DFT results

Crystal	Symmetry	System	Theory	Remark	Result	expt.
Ti₁₀CdIn	C2/m, no. 12	-2% uniaxial strain along [100]	PET-OMAD-S (machine-learned potential)	doubtful: it relaxed to a cell whose proportions differ from the given one's by over 8%	volume 17.1 Å^3/atom	-
HfSi₂GeO₈	Cmmm, no. 65	-	HSE06 hybrid DFT	-	calculated band gap 5.11 eV	-
SrLaAu₂P₂	P3̄m1, no. 164	-	DFT (PBEsol)	-	lowest ω_opt(Γ) (< 0 if imaginary) 62.03 cm⁻¹; basal-plane ρe-ph at 300 K 55.77 μΩ·cm; c-axis resistivity due to electron-phonon scattering at 300 K 216.8 μΩ·cm; λ 0.366; electron mean free path λ (300 K) 4.556 nm	-
La₂AgSi	Pmmm, no. 47	-	HSE06 hybrid DFT	-	isotropic aggregate VS 1.806 km/s; Debye temperature from elastic constants 202.1 K	-
Cd₂PbS₂Te	I4̄m2, no. 119	-	DD-PBE0	-	calculated lowest direct bandgap 1.870 eV	-
post-aragonite SrCO₃	-	-	DFT (PBEsol)	without LO-TO splitting	ω_max(Γ) 1471 cm⁻¹	SrCO3 (Pnma): highest zone-centre phonon = 1546 cm⁻¹ (298 K, Raman spectroscopy)
Ir₃Co	Pm3̄m, no. 221	on the lattice of Ir3Rh	HSE06 hybrid DFT	-	D(E) averaged from about 0.2 eV below to about 0.2 eV above EF 0.668 states/eV per atom; spin polarisation in the vicinity of the Fermi level -16.53 %; largest local magnetic moment (spin contribution) 2.368 μB	-
RbVSe2	I-4m2	-	SevenNet-0 (machine-learned potential)	-	volume 29.3 Å^3/atom	-
TiNi	P4/nmm, no. 129	-	MS-B86bl	-	volume 13.5 Å^3/atom	TiNi (P21/m): volume = 13.64 Å³/atom (diffraction)
CdY₂Ag	P4/mmm, no. 123	-2.4% biaxial strain in the (001) plane	HISS	-	calculated band gap 0.00 eV	-
CdSnPAs	R3m, no. 160	-	DFT-LDA	-	D(E) averaged from about 0.2 eV below to about 0.2 eV above EF 0.114 states/eV per atom	-
χ-WCo₃	-	-	BEEF-vdW	-	total magnetic moment per atom 0.23 μB/atom	-